rock-salt SnSe | DFT (PBE) | incompressibility: 49 GPa [experimental value: SnSe (Pnma): bulk modulus 31 GPa (isothermal)]
zinc-blende GaN (space group F-43m) | DFT-LDA | incompressibility: 196 GPa [experimental value: GaN (wurtzite, P63mc): bulk modulus 195 GPa]
rhombohedral Ge₇Si₃ (space group R3m) | PET-OMat-S (machine-learned potential) | incompressibility: 65 GPa
orthorhombic Ga₂SiO₅ (space group Pnma) | MACE-MPA-0 (machine-learned potential) | incompressibility: 125 GPa
rock-salt BaTe (space group Fm-3m) | PET-OMat-S (machine-learned potential) | incompressibility: 28 GPa [experimental value: bulk modulus 35.8 GPa]
trigonal In₄TeSe₂S (space group P3m1) | PET-OMat-S+D3(BJ) (machine-learned potential) | incompressibility: 28 GPa
cubic Ru (space group Fm-3m) | DFT (PBE) | incompressibility: 308 GPa [experimental value: Ru (P63/mmc): bulk modulus 320.8 GPa (300 K)]
tetragonal LiTaO₃ (space group P4/mbm) | DFT (PBEsol) | incompressibility: 160 GPa [experimental value: LiTaO3 (R3c): bulk modulus 125.9 GPa (single crystal, 298 K, constant E, Reuss value from measured single-crystal elastic constants)]
orthorhombic Ti₃MoCo₂ (space group Fmm2) | SevenNet-0 (machine-learned potential) | incompressibility: 162 GPa
hexagonal InP (space group P6₃mc), cell parameters taken from InAs | DFT (PBEsol) | incompressibility: 37 GPa [experimental value: unstrained InP (cubic, F-43m): bulk modulus 71 GPa]
hexagonal SiGe (space group P6₃/mmc) | DFT (PBE) | incompressibility: 74 GPa
monoclinic Ta₃WSi₈ (space group C2) | PET-OMat-S (machine-learned potential) (remark: doubtful) | incompressibility: 169 GPa